| Formula | Symmetry | System | experiment | Theory | Remark | Result |
|---|---|---|---|---|---|---|
| tetragonal zirconium dioxide | - | Y<sub>Zr</sub> defect, 1/8 substitution | - | GGA-PBE | - | net μ<sub>spin</sub> per cell 0.954 μB; highest spin magnetic moment among all atomic sites 0.078 μB |
| Nb<sub>3</sub>SnSe<sub>5</sub>S<sub>3</sub> | - | atomically thin sheet | - | WC | - | WF 5.23 eV |
| zinc-blende indium bismuthide (110) | - | 4.8 Å thick film | - | RPBE | - | calculated E<sub>g</sub> 0.77 eV |
| Pt5AgCu3Al3 | P2/m | neutral Cu-on-Al antisite (next to 4 Cu and 8 Pt), 24-atom cell, from the pure elements | - | GGA-PBEsol | - | ΔE<sub>f</sub> 1.71 eV |
| Mn<sub>3</sub>Ni<sub>2</sub>Si | Fd-3m, #227 | Si<sub>Ni</sub><sup>0</sup> defect, 24-atom supercell | - | GGA-PBEsol | - | mean radial shift ⟨Δr⟩ of the defect's first neighbours (negative if inward) -0.008 Å; maximum host-atom displacement 0.084 Å |
| Mg<sub>5</sub>Hg<sub>3</sub> | P6<sub>3</sub>/mcm, #193 | - | - | PW91 | - | N(E) within ~0.4 eV of E<sub>F</sub> 0.311 states/eV per atom |
| MnP-type platinum silicide (001) | - | 8.9 Å thick film | - | r²SCAN | - | N(E) within ~0.2 eV of E<sub>F</sub> 0.353 states/eV per atom |
| Sb<sub>2</sub>Te<sub>3</sub> (antimony(III) telluride) | - | Br<sub>Te</sub> defect (6-fold site) in a sheet, 16.7% Br doping | - | PW91 | - | WF 3.85 eV |
| YLuSiGeO<sub>7</sub> | P1, #1 | - | - | r²SCAN | - | electron effective mass 0.46 m_e |
| In<sub>4</sub>SbAsP<sub>2</sub> | P-42m, #111 | - | - | LDA | - | E<sub>f</sub> -0.16 eV atom⁻¹ |
| TiTaAl<sub>6</sub> | Cmmm, #65 | v<sub>Al</sub><sup>0</sup> defect (site 2 of 3), 32-atom supercell, referenced to the pure elements | - | GGA-PBE | doubtful: it includes the strain energy of another functional's geometry | ΔE<sub>f</sub> 2.63 eV |
| spinel ZnCr2S4 | Fd-3m | - | - | GGA-PBE | doubtful: the gap is so narrow that the bands may be crossed or inverted | calculated E<sub>g</sub> 0.13 eV |
| GaTeCl | Pnnm, #58 | atomically thin sheet, 3-layer-thick film | - | PBE+D3(BJ) | - | cleavage energy E<sub>cl</sub> 0.27 J/m² |
| Co<sub>2</sub>AlPb<sub>2</sub> (10-10) | P-3m1, #164 | 3.5 Å thick film | - | LDA | - | WF 4.58 eV |
| Ge<sub>3</sub>Si<sub>3</sub>N<sub>8</sub> | Pm, #6 | Al<sub>Ge</sub> defect (site 2 of 3), 1/6 substitution | - | GGA-PBEsol | - | lattice parameter a 7.827 Å; unit-cell edge length b 2.992 Å; unit cell dimension c 7.893 Å; average bond length at the dopant site (4 nearest neighbors) 1.814 Å; change in average atomic volume 0.285 % |
| GaAl<sub>4</sub>Sb<sub>5</sub> (11-20) | R3m, #160 | 8.8 Å thick film | - | LDA | - | electron affinity (EA) 4.10 eV |
| Ni | Fm-3m | - | saturation moment per atom = 0.615 μB (fcc, 0 K) | PW91 | - | net magnetization 0.63 μB/atom |
| Ga<sub>2</sub>AlP<sub>3</sub> (010) | Imm2, #44 | 5.8 Å thick film | - | LDA | - | electron affinity (EA) 5.37 eV |
| Sc<sub>2</sub>InN<sub>3</sub> | I4/mmm, #139 | Al<sub>Sc</sub> defect, 1/10 substitution | - | PBE0 | - | calculated largest E<sub>g</sub> near the Fermi energy 2.486 eV; calculated E<sub>LUMO</sub> − E<sub>HOMO</sub> 2.486 eV |
| half-Heusler LiCdAs | F-43m | (110) surface, 8.9 Å film | - | HSE06 | - | ionization potential (IP) 4.60 eV |
| BiSbSTe<sub>2</sub> | R3m, #160 | atomically thin sheet, 1L nanosheet | - | PBE0@PBE | - | calculated E<sub>g</sub> 1.80 eV |
| TiSnS4 | C2/m | sheet, 2 layers | - | PBE+D3(BJ) | doubtful | WF 6.33 eV |
| LaY<sub>3</sub>O<sub>6</sub> | P3m1, #156 | O<sub>i</sub><sup>0</sup> defect, 30-atom supercell, referenced to the pure elements | - | MACE-MPA-0 (machine-learned potential) | - | ΔE<sub>f</sub> 0.22 eV |
| GdAlO3 | C2/m | - | GdAlO3 (Pnma): volume = 10.38 Å³/atom (295 K, diffraction) | GGA-PBEsol | - | volume per atom 12.9 Å³/atom |
| Hg<sub>2</sub>Zn<sub>4</sub>Se<sub>5</sub>Te | P3m1, #156 | Tl<sub>Hg</sub> defect (next to 4 Se), 16.7% Tl doping | - | WC | - | net μ<sub>spin</sub> per cell 0.924 μB; highest spin magnetic moment among all atomic sites 0.195 μB |
| Cu3Al | Pmmn | (100) surface, 8.5 Å film | - | PBEsol+D3(BJ) | - | N(E) within ~0.2 eV of E<sub>F</sub> 0.383 states/eV per atom |
| KZnBi | P4/nmm, #129 | - | - | LDA | - | calculated E<sub>g</sub> 0.00 eV |
| PbGe<sub>3</sub>STe<sub>3</sub> | Pm, #6 | - | - | GLLB-SC | - | calculated E<sub>g</sub> 0.81 eV |
| SnHf<sub>2</sub>O<sub>6</sub> | C222, #21 | - | - | GGA-PBEsol | - | volume per atom 24.1 Å³/atom |
| TaWSi<sub>2</sub>C<sub>4</sub> | P3m1, #156 | P<sub>C</sub> defect (next to 3 Si and 1 Ta), 1/16 substitution | - | r²SCAN | - | substitutional energy -0.34 eV |
| LaYTaNbO<sub>8</sub> | C2, #5 | - | - | MACE-MPA-0 (machine-learned potential) | - | volume per atom 13.5 Å³/atom |
| ScNbN<sub>2</sub>Br<sub>2</sub> | Pmm2, #25 | - | - | PBE+D3(BJ) | doubtful | ε<sub>∞</sub> (isotropic average) 8.319; direction-averaged n(0) 2.884 |